Computed values

ReSSe [No. 187] / PET-OMat-S (machine-learned potential) (remark: doubtful: it includes the strain energy of another functional's geometry) / energy of formation: -0.16 eV/atom
La12Co6Pb [Im-3] / DFT (PBE) / largest spin moment on one atom: 0.000 μB
h-yttrium orthoferrite [No. 194], ferromagnetic configuration / r2SCAN meta-GGA / lattice constant a: 3.545 Å / lattice constant c: 11.62 Å / density: 5.062 g/cm³ / mean distance to the nearest neighbour: 2.014 Å; vs observed: YFeO3 (P63/mmc): a = 3.51, c = 11.759 Å (Rietveld refinement of powder diffraction); YFeO3 (perovskite, Pnma): density = 5.667 g/cm³ (from unit-cell volume)
LaMn<sub>9</sub>Si<sub>2</sub> [No. 141] / DFT (PBE) / net moment: 0.80 μB/atom
Ga<sub>2</sub>NSb [No. 6] / LAK / density of states within about 0.4 eV of the Fermi level: 0.221 states/eV per atom
rock-salt zirconium nitride, biaxially strained by -1.2% in the (001) plane / WC / density of states within about 0.2 eV of the Fermi level: 0.329 states/eV per atom / mean Fermi velocity: 10.16 10⁵ m/s
BaFe<sub>2</sub>PbO<sub>6</sub> [No. 123], biaxially strained by -2.4% in the (001) plane / DFT (PBE) (remark: doubtful) / energy relative to the unstrained cell: 10.98 meV/atom
distrontium rhodate [No. 139], under an applied pressure of 10 GPa / DFT (PBE) / density of states within about 0.2 eV of the Fermi level: 0.533 states/eV per atom / spin polarisation near the Fermi level: -13.17 % / largest spin moment on one atom: 0.317 μB